{"compound": "trigonal VSeTe", "space_group": "P-3m1", "system": "two-dimensional crystal, 2-layer", "method": "PBE+D3(BJ)", "magnetic moment [μB per atom]": 0.30}
{"compound": "(11-20)-oriented hexagonal PdCo surface", "space_group": "P-6m2", "system": "9.3-Å-thick slab", "method": "DFT-PBEsol", "magnetic moment [μB per atom]": 1.11}
{"compound": "(110)-oriented tetragonal Ni2Pt3Co surface", "space_group": "P4/mmm", "system": "7.5-Å-thick slab", "method": "DFT (LDA)", "magnetic moment [μB per atom]": 0.68}
{"compound": "FeTiSb", "system": "(110)-cut slab, approximately 8 Å thick, with Mn on the outermost Ti sites", "method": "DFT-PBEsol", "remark": "doubtful", "magnetic moment [μB per atom]": 0.45}
{"compound": "(100)-oriented orthorhombic CoRu3 surface", "space_group": "Imm2", "system": "5.3-Å-thick slab", "method": "DFT-PBE", "magnetic moment [μB per atom]": 0.36}
{"compound": "Co", "space_group": "Fm-3m", "system": "(001) surface, 5.3 Å film", "method": "revPBE", "magnetic moment [μB per atom]": 1.81}
{"compound": "HfVS4", "space_group": "P2/m", "system": "sheet, 1 layer", "method": "DFT-PBE", "magnetic moment [μB per atom]": 0.17}
{"compound": "(11-20)-oriented rhombohedral FeCo surface", "space_group": "R-3m", "system": "8.9-Å-thick slab", "method": "DFT-PBE", "magnetic moment [μB per atom]": 2.20}
{"compound": "rhombohedral FePd (iron palladium)", "space_group": "R-3m", "method": "DFT-PBE", "magnetic moment [μB per atom]": 1.59, "observed": "FePd (alloy, Fm-3m): saturation moment per atom 1.685 μB (magnetic induction)"}
{"compound": "Co3NiCu2", "space_group": "C2/m", "system": "(100) surface, 8.3 Å film", "method": "DFT-PBEsol", "magnetic moment [μB per atom]": 0.94}
{"compound": "(100)-oriented orthorhombic AlFeF5 surface", "space_group": "Immm", "system": "7.2-Å-thick slab", "method": "RPBE", "magnetic moment [μB per atom]": 0.57}
{"compound": "(0001)-oriented hexagonal SnFe3 surface", "space_group": "P6_3/mmc", "system": "4.3-Å-thick slab", "method": "DFT-PBEsol", "magnetic moment [μB per atom]": 1.86}
{"compound": "(110)-oriented orthorhombic Co2RhAl surface", "space_group": "Pmmm", "system": "8.4-Å-thick slab", "method": "DFT-PBEsol", "magnetic moment [μB per atom]": 0.80}
{"compound": "(110)-oriented cubic MnCo2Ti surface", "space_group": "Fm-3m", "system": "8.0-Å-thick slab", "method": "revPBE", "remark": "doubtful", "magnetic moment [μB per atom]": 1.03}
{"compound": "MnB (manganese monoboride)", "system": "(001)-cut slab, approximately 8 Å thick, with Co on the outermost Mn sites", "method": "DFT-PBE", "magnetic moment [μB per atom]": 0.74}
{"compound": "NiGa2S4", "space_group": "P-3m1", "system": "sheet, 2 layers", "method": "rev-vdW-DF2", "remark": "doubtful: the smearing may have much effect on the result", "magnetic moment [μB per atom]": 0.26}
{"compound": "MnBi (manganese bismuth)", "system": "(10-10)-cut slab, ~11 Å thick", "method": "DFT-PBEsol", "magnetic moment [μB per atom]": 1.80}
{"compound": "CrO2 (chromium dioxide)", "system": "(001)-cut slab, approximately 7 Å thick, with Se on the outermost O sites", "method": "DFT-PBEsol", "magnetic moment [μB per atom]": 0.68}
{"compound": "(100)-oriented orthorhombic VTiO4 surface", "space_group": "Pmn2_1", "system": "3.7-Å-thick slab", "method": "DFT-PBEsol", "magnetic moment [μB per atom]": 0.17}
{"compound": "monoclinic Ni3Pd2", "space_group": "C2/m", "method": "DFT-PBEsol", "magnetic moment [μB per atom]": 0.56}
{"compound": "(100)-oriented orthorhombic Fe2SrO3 surface", "space_group": "Cmmm", "system": "7.7-Å-thick slab", "method": "revPBE", "magnetic moment [μB per atom]": 1.00}
{"compound": "(10-10)-oriented hexagonal VPtSi surface", "space_group": "P6_3/mmc", "system": "14.6-Å-thick slab", "method": "DFT-PBEsol", "magnetic moment [μB per atom]": 0.00}
{"compound": "(10-10)-oriented L11 CuNi surface", "space_group": "R-3m", "system": "5.0-Å-thick slab", "method": "DFT-PBEsol", "remark": "doubtful", "magnetic moment [μB per atom]": 0.11}
{"compound": "rhombohedral AlFeBi2O6", "space_group": "R3", "method": "PBEsol0", "magnetic moment [μB per atom]": 0.50}